ErGa (Cmcm)
functional: r2SCAN
remark: 4f moments left out
maximum local moment m_max: 0.08 Bohr magnetons
saturation magnetisation μ_0M_s: 0.06 T
magnitude of the spin polarisation P at the Fermi energy: 36 %
magnetic energy difference ΔE = E_other − E_FM (lowest-energy other order): 6 meV per magnetic atom
observed: ordered moment = 8.7 μB (for Er, 3 K, high-resolution neutron powder diffraction)

Zr6CuGa (Pm-3)
functional: r2SCAN
net spin moment: 0.00 μ_B/atom

CaNi2B2N (I4/mmm)
functional: a learned potential, harmonic, on a structure that the potential relaxed and DFT didn't
MLIP-predicted lowest ω_opt(Γ) (< 0 if imaginary): 191 cm-1
highest zone-centre mode wavenumber from an ML force field neglecting LO/TO splitting: 1212 cm-1
lowest phonon frequency at cell-doubling wavevectors from a machine-learning potential (negative if imaginary): 107 cm-1
largest imaginary phonon frequency from a machine-learning potential (given as negative, 0 if none): 0 cm-1
highest phonon wavenumber calculated with a machine-learning force field: 1222 cm-1
first moment of the normalised phonon DOS from a machine-learned potential: 392 cm-1

TaOs (Pm-3m)
functional: r2SCAN
crystallographic density D_x: 19.35 g/cm³
cohesive energy E_c: 8.29 eV per atom
electronic DOS g(E_F): 1.11 per eV per atom

YNiGa4 (Cmcm)
functional: r2SCAN
cell volume per atom: 16.8 Å³/atom

SrMgAsF (P4/nmm)
functional: r2SCAN
E_f: -2.30 eV per atom

LaRu2Ga2C (P4/mmm)
functional: a learned potential, harmonic, on a structure that the potential relaxed and DFT didn't
MLIP-predicted lowest ω_opt(Γ) (< 0 if imaginary): 123 cm-1
highest zone-centre mode wavenumber from an ML force field neglecting LO/TO splitting: 497 cm-1
lowest phonon frequency at cell-doubling wavevectors from a machine-learning potential (negative if imaginary): -92 cm-1
largest imaginary phonon frequency from a machine-learning potential (given as negative, 0 if none): -92 cm-1
highest phonon wavenumber calculated with a machine-learning force field: 713 cm-1

CsBiO2 (P4mm)
functional: r2SCAN
E_f: -1.21 eV per atom